| formula | symmetry | system | functional | remark | result | measured |
|---|---|---|---|---|---|---|
| Al₂PAs(11-20) surface | R3m | 3.9 Å film | DFT (LDA) | doubtful: it includes the strain energy of another functional's geometry | γ_surf 0.80 J m⁻² | - |
| yttrium tantalate | I-4m2 | - | SevenNet-l3i5 (machine-learned potential) | - | lowest Γ-point phonon frequency excluding acoustic modes (imaginary reported as negative) -40.16 cm^-1 | - |
| WNbS₂Se₂ | P-6m2 | neutral Nb-on-W antisite, 24-atom cell | GFN1-xTB (tight binding) | - | DOS within ~0.4 eV of EF 0.747 states/eV per atom | - |
| ε-Hf₃N₂(11-20) surface | - | 8.0 Å film | rev-vdW-DF2 | doubtful: it includes the strain energy of another functional's geometry | γ_surf 2.82 J m⁻² | - |
| Fe4Co | C2/m | (001) surface, 10.3 Å film | WC | doubtful | calculated band gap Eg 0.00 eV | - |
| Ti₄Ni₄SiGe₃ | P-43m | - | MACE-MPA-0+D3(BJ) (machine-learned potential) | - | formation energy -0.68 eV/atom | - |
| GaInO₃ | R-3 | - | DFT-PBE | - | formation energy -1.67 eV/atom | - |
| ZrCu₅ | F-43m | - | DFT (LDA) | - | DOS within ~0.4 eV of EF 0.456 states/eV per atom | - |
| lithium magnesium nitride(101) surface | P4₂/mmc | 11.5 Å film | PBEsol+D3(BJ) | - | calculated band gap Eg 1.28 eV | bulk LiMgN (alloy, Fm-3m): band gap 3.3 eV |
| MgHg₂S₂Se | P3m1 | - | HSE06@PBE | - | calculated smallest direct gap 0.967 eV | - |
| niobium disilicide | - | (0001)-oriented film, about 9 Å thick, with Mo for the outermost Nb | DFT (r2SCAN) | - | DOS within ~0.2 eV of EF 0.566 states/eV per atom | - |
| Y₂PBr₃ | P4/mmm | - | MACE-MPA-0 (machine-learned potential) | - | formation energy -1.60 eV/atom | - |
| cadmium selenite | Pnma | N-for-O substitution (1-fold site), 8.33% N | DFT-PBEsol | - | total spin moment per cell 1 Bohr magnetons; maximum local spin moment 0.445 Bohr magnetons | - |
| Pt₂TeSSe₂ | - | two-dimensional structure | RPBE | doubtful: it includes the strain energy of another functional's geometry | mixing enthalpy ΔH_mix with respect to PtSSe and PtTeSe in the same 2D structure -8.027 meV atom⁻¹ | - |
| BaLaFe₂O₆ | Fm-3m | - | DFT (r2SCAN) | doubtful | formation energy -2.47 eV/atom | - |
| In3GaTe2Se2 | P3m1 | Pb substituting for In (next to 1 In and 3 Se), 1 in 12 | DFT (LDA) | doubtful | total spin moment per cell 0.367 Bohr magnetons; maximum local spin moment 0.032 Bohr magnetons | - |